First-principles data

We ran DFT-LDA on ordered NiGe0.5Si0.5 (space group P2_1, no. 4) and found that its DOS near EF (about ±0.2 eV) is 0.365 states/eV per atom.

We ran DFT (PBEsol) on Co2NiCu (space group R3m, no. 160) (+2.4% biaxial (10-10) strain at constant perpendicular cell length) and found that its DOS near EF (about ±0.2 eV) is 0.920 states/eV per atom, its mean carrier speed at the Fermi energy is 3.163 10⁵ m/s, its spin polarisation in the vicinity of the Fermi level is -61.68 %, its maximum site-projected spin moment is 1.641 μ_B, its energy difference ΔE with respect to the unstrained lattice is 17.59 meV atom⁻¹ and its mean in-plane stress (negative in compression) is 10.45 GPa.

When TiNbI6 (space group Fm-3m) (at 1 GPa) is calculated with DFT (PBEsol), the DOS near EF (about ±0.2 eV) is 0.854 states/eV per atom, the spin polarisation in the vicinity of the Fermi level is -3.00 % and the maximum site-projected spin moment is 0.654 μ_B.

When manganese(II) telluride (space group P6_3/mmc, no. 194) (under biaxial strain of -1.5% in the (0001) plane) is calculated with DFT (r2SCAN) (remark: doubtful: the result may owe much to the strain of another method's geometry), the DOS near EF (about ±0.2 eV) is 0.043 states/eV per atom and the maximum site-projected spin moment is 4.075 μ_B. Experiment gives MnTe (P63/mmc) an ordered moment of 4.62 μB (for Mn, at 2 K, by neutron diffraction, on a single crystal).

We ran r²SCAN+rVV10 on CuSn3O4 (space group P4mm, no. 99) and found that its DOS near EF (about ±0.2 eV) is 0.196 states/eV per atom.

We ran DFT (PBEsol) on PrNi2Si3 (space group P6/mmm) and found that its DOS near EF (about ±0.2 eV) is 1.494 states/eV per atom, its spin polarisation in the vicinity of the Fermi level is 66.57 % and its maximum site-projected spin moment is 1.821 μ_B.

We ran DFT (PBEsol) on RuIrSi2 (space group P2_1, no. 4) and found that its DOS near EF (about ±0.2 eV) is 0.681 states/eV per atom.

When ordered Nb0.5Ta0.5Al3 (space group C2/m, no. 12) is calculated with DFT-LDA, the DOS near EF (about ±0.2 eV) is 0.131 states/eV per atom.

When SnPtCo2O4 (space group C2/m, no. 12) (under biaxial strain of -0.8% in the (001) plane) is calculated with DFT (PBEsol), the DOS near EF (about ±0.2 eV) is 0.272 states/eV per atom and the mean in-plane stress (negative in compression) is -2.969 GPa.

We ran DFT-LDA on Au2Ni3In2 (space group Cm, no. 8) and found that its DOS near EF (about ±0.2 eV) is 0.560 states/eV per atom.

We ran DFT (r2SCAN) on a two-dimensional (2D) nanosheet of PdNb2S3Se3 (biaxial in-plane strain ε = +1.2%) and found that its DOS near EF (about ±0.2 eV) is 0.159 states/eV per atom, its energy difference ΔE with respect to the unstrained lattice is 3.120 meV atom⁻¹ and its mean normal membrane stress (tension positive) is 1.298 N/m.

When HfTa3Si4 (space group Pm) is calculated with DFT-LDA, the DOS near EF (about ±0.2 eV) is 0.463 states/eV per atom.

When dicobalt boride (space group I4/mcm, no. 140) (under biaxial strain of +1.5% in the (001) plane) is calculated with DFT (PBE), the DOS near EF (about ±0.2 eV) is 1.169 states/eV per atom, the spin polarisation in the vicinity of the Fermi level is -53.21 %, the maximum site-projected spin moment is 1.051 μ_B, the energy difference ΔE with respect to the unstrained lattice is 5.435 meV atom⁻¹ and the mean in-plane stress (negative in compression) is 6.133 GPa. In experiments on unstrained Co2B (I4/mcm), the ordered moment is 0.764 μB (for Co, saturation magnetization).

We ran DFT (r2SCAN) on Ni3Ag3In2 (space group R3m) (at 20 GPa) and found that its DOS near EF (about ±0.2 eV) is 0.457 states/eV per atom.

When Sn2SiC (space group R3m, no. 160) (4 GPa) is calculated with DFT-LDA, the DOS near EF (about ±0.2 eV) is 0.362 states/eV per atom and the mean carrier speed at the Fermi energy is 8.103 10⁵ m/s.

When Ca2RuNbO6 (space group I4/m) (on the lattice of Sr2RuNbO6) is calculated with DFT (r2SCAN), the DOS near EF (about ±0.2 eV) is 0.383 states/eV per atom, the spin polarisation in the vicinity of the Fermi level is -99.97 % and the maximum site-projected spin moment is 0.831 μ_B.

We ran revPBE on Sc2Fe2N3Cl3 (space group P-6m2, no. 187) (remark: not the ground state) and found that its DOS near EF (about ±0.2 eV) is 0.617 states/eV per atom, its spin polarisation in the vicinity of the Fermi level is -72.31 % and its maximum site-projected spin moment is 3.655 μ_B.

When MoGaAs (space group I4mm, no. 107) (under biaxial strain of -1.6% in the (110) plane) is calculated with DFT (PBEsol), the DOS near EF (about ±0.2 eV) is 0.207 states/eV per atom, the mean carrier speed at the Fermi energy is 3.546 10⁵ m/s, the energy difference ΔE with respect to the unstrained lattice is 9.947 meV atom⁻¹ and the mean in-plane stress (negative in compression) is -6.961 GPa.

When Fe4PtNi5 (space group P2/m, no. 10) (under biaxial strain of -1.5% in the (100) plane) is calculated with DFT (PBE), the DOS near EF (about ±0.2 eV) is 0.757 states/eV per atom, the spin polarisation in the vicinity of the Fermi level is -44.74 % and the maximum site-projected spin moment is 2.692 μ_B.

When Li2CdSnSi2 (space group R3m, no. 160) is calculated with DFT (PBE), the DOS near EF (about ±0.2 eV) is 0.163 states/eV per atom.

We ran TPSS on NbZr2N3 (space group P-3m1, no. 164) and found that its DOS near EF (about ±0.2 eV) is 0.381 states/eV per atom.

We ran DFT (PBEsol) on HfMo2WN2 (space group P4mm, no. 99) and found that its DOS near EF (about ±0.2 eV) is 0.379 states/eV per atom, its polarization-averaged intraband plasma energy is 4.349 eV, its ωp (basal plane) is 4.993 eV, its ωp ∥ c is 2.622 eV, its directionally averaged resistivity–mean free path product is 13.40 10⁻¹⁶ Ω m² and its ab-plane ρ × λ is 10.60 10⁻¹⁶ Ω m².

When HfZrNb2N4 (space group Pmm2, no. 25) (under biaxial strain of +1% in the (001) plane) is calculated with DFT (PBEsol), the DOS near EF (about ±0.2 eV) is 0.427 states/eV per atom, the energy difference ΔE with respect to the unstrained lattice is 4.094 meV atom⁻¹ and the mean in-plane stress (negative in compression) is 6.093 GPa.

When rock-salt indium(II) telluride is calculated with DFT (r2SCAN), the DOS near EF (about ±0.2 eV) is 0.473 states/eV per atom and the mean carrier speed at the Fermi energy is 9.563 10⁵ m/s.

We ran BLYP on MnFe (space group P4/mmm, no. 123) (remark: doubtful: the run may have ended in a false, metastable or unconverged electronic or spin state) and found that its DOS near EF (about ±0.2 eV) is 1.510 states/eV per atom and its mean carrier speed at the Fermi energy is 3.270 10⁵ m/s.

When Zn2Bi (space group P6/mmm) is calculated with DFT-LDA, the DOS near EF (about ±0.2 eV) is 0.421 states/eV per atom and the mean carrier speed at the Fermi energy is 11.24 10⁵ m/s.

We ran r²SCAN+D3(BJ) on TeSe3 (space group P4/mmm, no. 123) (-0.8% [001] uniaxial strain) (remark: doubtful) and found that its DOS near EF (about ±0.2 eV) is 0.487 states/eV per atom.

We ran DFT (r2SCAN) on PtNi2RuAl2 (space group P4mm, no. 99) and found that its DOS near EF (about ±0.2 eV) is 0.867 states/eV per atom.

When PtCoGeSi (space group Pmc2_1, no. 26) (-4.5% strain along the [100] axis, no transverse cell relaxation) is calculated with DFT (PBE), the DOS near EF (about ±0.2 eV) is 0.284 states/eV per atom, the energy difference ΔE with respect to the unstrained lattice is 20.02 meV atom⁻¹ and the uniaxial stress (tension positive) is -9.877 GPa.

We ran DFT (PBE) on Pt4Zn3Si3 (space group P2/m) and found that its DOS near EF (about ±0.2 eV) is 0.224 states/eV per atom.

When ZrSiCSn (space group Pmm2) is calculated with DFT (r2SCAN), the DOS near EF (about ±0.2 eV) is 0.638 states/eV per atom and the mean carrier speed at the Fermi energy is 3.916 10⁵ m/s.

We ran rSCAN on CPb3 (space group P-4m2) (+3% biaxial strain in the (001) plane) and found that its DOS near EF (about ±0.2 eV) is 0.515 states/eV per atom and its mean carrier speed at the Fermi energy is 6.761 10⁵ m/s.